Simulation summary

Rb₂Ni₄O₈(NO₃) in P3m1 by r²SCAN+rVV10 => ΔE_f -1.14 eV atom⁻¹
MgRh₇H₂ in P4/mmm by DFT (PBE) => average volume per atom 12.0 Å3/atom
Ta₃Cl₇ in Cmce, start: HSE06 by G0W0@HSE06 => minimum direct G0W0 band gap (HSE06 starting point) 2.51 eV, smallest vertical gap relative to the band gap E_g, both from HSE06-based G₀W₀ 0.00 eV
P₈S₁₉ in P1 by r²SCAN+D4 => average volume per atom 25.2 Å3/atom
bismuth chloride oxide (BiOCl) in R3̄m, (0001) face by r²SCAN+rVV10 => ionization potential 7.75 eV
MgNiSi₂ in Cmcm by r2SCAN meta-GGA => net spin moment 0.00 μB/atom
FePbAs in Pmma by r2SCAN meta-GGA => maximum local magnetic moment 2.91 μB, volume magnetization μ_0M 0.00 T, absolute value of the spin polarization at E_F 0.0 %, E(lowest non-FM order) − E(FM) -8 meV per magnetic atom
TmPO4 in I41/amd by r2SCAN meta-GGA => ΔE_f -3.34 eV atom⁻¹; vs experiment: formation enthalpy = -1965 kJ/mol, or -3.394 eV/atom (powder, 298.15 K, oxide-melt solution calorimetry)
potassium tellurite (K₂TeO₃) in Cm by HSE06 hybrid DFT => ΔE_f -1.46 eV atom⁻¹
TaReTe in P4/nmm, no spin by DFT (PBE) => ΔE_f 0.09 eV atom⁻¹
La2Pt2Sn in Cmcm by r2SCAN meta-GGA => ΔE_f -1.13 eV atom⁻¹
ordered TiI₁.₅Cl₁.₅ in P6̄2m by r²SCAN+U => average volume per atom 36.3 Å3/atom
BaPtPb₃ in I4mm by r2SCAN meta-GGA => average volume per atom 30.0 Å3/atom
LiAlO2 in P63mc by HSE06 hybrid DFT => calculated electronic band gap 8.44 eV
CsVO₂ in I4̄2d by r²SCAN+rVV10 => ΔE_f -2.25 eV atom⁻¹
Mg₃Ti₆C₂N₇ in I4₁/a by r2SCAN meta-GGA => ΔE_f -1.42 eV atom⁻¹